DFT results

- O3-NaNiO2 [R-3m]: RPBE DOS within ~0.2 eV of E<sub>F</sub> 0.538 states/eV per atom, mean carrier speed at the Fermi energy 1.345 10⁵ m/s, spin polarisation in the vicinity of the Fermi level 100 %, largest local spin magnetic moment μ<sub>spin</sub> 0.786 Bohr magnetons [experiment: NaNiO2 (monoclinic Jahn-Teller distorted layered structure, C2/m): ordered moment = 1 μB (powder, for Ni, neutron diffraction)]
- Fe-Co-Pd compound Fe<sub>4</sub>Co<sub>3</sub>Pd [Cmmm]: EAM (force field) bulk modulus B 186 GPa
- Au-In compound Au<sub>2</sub>In [Amm2], -3% (001) biaxial strain: PBE DOS within ~0.2 eV of E<sub>F</sub> 0.275 states/eV per atom, average in-plane stress (tensile positive) -2.703 GPa
- cobalt chloride (CoCl<sub>2</sub>), 2D form, uniaxial strain ε<sub>xx</sub> = +1%, x ∥ shortest lattice vector: WC net magnetic moment μ 1.00 Bohr magnetons per atom
- LuScO<sub>2</sub>Br<sub>2</sub> [P4mm], -1.2% (001) biaxial strain: SevenNet-l3i5+D3(BJ) (machine-learned potential) lowest zone-center optical phonon frequency (negative if imaginary) 51.53 cm-1
- Ca-Cu-Pb-Bi compound Ca<sub>4</sub>Cu<sub>2</sub>PbBi [R-3m]: PET-OMAD-S (machine-learned potential) bulk modulus B 40 GPa
- Zn2STe [R3m], -0.8% biaxial strain in the (0001) plane: Stillinger-Weber (force field) lowest zone-center optical phonon frequency (negative if imaginary) 84.73 cm-1
- 3R-MoSSe: GW (G0W0@PBE) theoretical smallest direct gap 2.069 eV
- titanium molybdenum carbide (Ti<sub>4</sub>MoC<sub>5</sub>) [R-3m]: GFN1-xTB (tight binding) shear modulus (VRH average) 128.0 GPa, VRH-averaged elastic modulus E 325.0 GPa, elastic stiffness coefficient c<sub>11</sub> 415.5 GPa, elastic stiffness coefficient c<sub>12</sub> 151.6 GPa, elastic stiffness coefficient c<sub>13</sub> 152.3 GPa, elastic stiffness coefficient c<sub>33</sub> 372.8 GPa
- strontium titanium tin oxide (Sr<sub>2</sub>TiSnO<sub>6</sub>) [Pmm2]: PBEsol (remark: doubtful: it includes the strain energy of another functional's geometry) formation enthalpy -2.75 eV/atom
- Ge<sub>3</sub>Sb<sub>2</sub>Se<sub>3</sub>Te<sub>3</sub> [C2/m]: LDA theoretical electronic band gap 0.00 eV
- Ca-Cd-Al compound CaCdAl [P-62m]: MACE-MPA-0 (machine-learned potential) bulk modulus B 40 GPa
- Mn-Pt-Ni compound Mn<sub>6</sub>Pt<sub>5</sub>Ni [Pmmm]: PBE theoretical electronic band gap 0.00 eV
- yttrium indium gallium phosphide (YInGaP<sub>3</sub>) [C2/m]: PET-OMat-S (machine-learned potential) shear modulus (VRH average) 31.51 GPa, VRH-averaged elastic modulus E 82.81 GPa, VRH Poisson's ratio 0.314, v<sub>L</sub> (polycrystal) 4.879 km s⁻¹, transverse elastic wave velocity in the polycrystal 2.539 km s⁻¹, Θ<sub>D</sub> (elastic) 307.9 K
- FePtNi3 [I4mm]: MS2 DOS within ~0.2 eV of E<sub>F</sub> 0.778 states/eV per atom, spin polarisation in the vicinity of the Fermi level -53.55 %, largest local spin magnetic moment μ<sub>spin</sub> 2.918 Bohr magnetons
- Li<sub>6</sub>SbBi [R-3m]: PBEsol bulk modulus B 32 GPa